Computed values

HSE06 run on Zn3Cd3S2SeTe3 (#8) finished: average volume per atom = 27.6 Å^3/atom
PET-MAD-S 1.6 (machine-learned potential) run on Mo2P3 (#38) finished: average volume per atom = 15.4 Å^3/atom
HSE06 run on ordered InGaS0.5Te2.5 (#8) finished: average volume per atom = 33.1 Å^3/atom
r2SCAN run on BeZnSi2As4 (#5) finished: average volume per atom = 20.2 Å^3/atom
B1WC run on ordered Cd0.5Zn0.5Te (#156) finished: average volume per atom = 30.8 Å^3/atom
PBEsol run on CrCo2 (#11) finished: average volume per atom = 10.2 Å^3/atom
PBEsol run on Pt4Cu3 (#139) finished: average volume per atom = 13.5 Å^3/atom
EAM (force field) run on MgZr3Co2 (#123) finished: average volume per atom = 18.1 Å^3/atom
SevenNet-0 (machine-learned potential) run on ordered ScZr0.5Ti0.5Co2 (#123) finished: average volume per atom = 15.1 Å^3/atom
SevenNet-0 (machine-learned potential) run on Mn4OsSi (#10) finished: average volume per atom = 11.8 Å^3/atom
PET-OMat-S+D3(BJ) (machine-learned potential) run on ordered GaSe0.375S0.625 (#8) finished: average volume per atom = 22.7 Å^3/atom
MACE-MPA-0 (machine-learned potential) run on Al4N2PSb (#8) (remark: doubtful: the cells may differ in a second way, such as a distortion that only some of them made, so their differences needn't come from the stated change) finished: average volume per atom = 16.5 Å^3/atom
r2SCAN+rVV10 run on ordered In0.75Al0.25Sb (#156) finished: average volume per atom = 33.2 Å^3/atom
rev-vdW-DF2 run on In3SeF7 (P3m1) finished: average volume per atom = 20.8 Å^3/atom
vdW-DF-C09 run on CrMoPt6 (#187) finished: average volume per atom = 14.8 Å^3/atom
SevenNet-l3i5 (machine-learned potential) run on CsVMo2O8 (P-3m1) finished: average volume per atom = 20.5 Å^3/atom [expt.: volume 18.45 Å³/atom (diffraction)]